Calculated properties

Crystal & Space group & Case & lab value & Theory & Result \\
\hline
trigonal AuO$_4$ScZn$_2$ & P$\bar{3}$m1 & start: r²SCAN & - & G0W0@r2SCAN & least direct gap by G0W0 from r2SCAN 3.55 eV; excess of the least direct gap over the band gap by G0W0 from r2SCAN 1.12 eV \\
tetragonal BaPd$_2$Se$_3$ & P4$_1$2$_1$2 & - & - & DFT-r2SCAN & magnetic moment 0.00 μB/atom \\
FeB-type HfSi & - & - & - & DFT-r2SCAN & shear modulus 103 GPa; Young's modulus 255 GPa \\
orthorhombic O$_4$VZn$_2$ & Imma & - & - & r2SCAN+U & largest atomic moment 0.80 μB; magnetisation 0.00 T; lead of parallel spins over the best other order -7 meV per magnetic atom \\
Fe2CoSi3 & Cmmm & (131) surface & - & DFT-r2SCAN & work function 4.83 eV \\
monoclinic GdLiMo$_2$O$_8$ & P2/c & - & - & DFT-r2SCAN & volume 12.3 Å³/atom \\
rhombohedral Gd$_6$MoO$_{12}$ & R$\bar{3}$ & - & - & DFT-r2SCAN & magnetic moment 0.00 μB/atom \\
Ni6TlInN2 & Fm-3m & - & - & DFT-r2SCAN & shear modulus 66 GPa; Young's modulus 179 GPa \\
monoclinic B$_4$C$_5$Ta$_6$(001) surface & C2/m & - & - & DFT-r2SCAN & work function 6.19 eV \\
monoclinic AgO$_{12}$Pd$_7$ & P2/m & - & - & DFT-r2SCAN & magnetic moment 0.01 μB/atom \\
triclinic Ga$_5$V$_4$O$_{16}$(PO$_4$)·H$_2$O & P1 & - & - & an optimally tuned hybrid (PBE-based) & tuned share of exact exchange at short range 22.4 %; spread of the Wannier function that it's tuned on 1.05 Å² \\
tausonite (O$_3$SrTi) & - & - & density = 5.13 g/cm³ (isometric, single crystal) & DFT-r2SCAN & density 5.11 g/cm³; cohesive energy 6.45 eV/atom \\
orthorhombic CoSiZr & Pnma & - & - & DFT-r2SCAN & density 6.68 g/cm³; energy above competing phases -37 meV/atom; cohesive energy 5.84 eV/atom; states at Fermi level 0.45 per eV per atom \\
Pd4AuHg3 & P4/mmm & - & - & DFT-r2SCAN & magnetic moment 0.00 μB/atom \\
CaIn2P2 & P-6m2 & - & CaIn2P2 (P63/mmc): volume = 24.39 Å³/atom (90 K, diffraction) & HSE06+D3 & volume 23.8 Å³/atom \\
rhombohedral Cd$_3$O$_6$Te & R$\bar{3}$ & - & - & an optimally tuned hybrid with spin-orbit coupling & calculated band gap 3.02 eV \\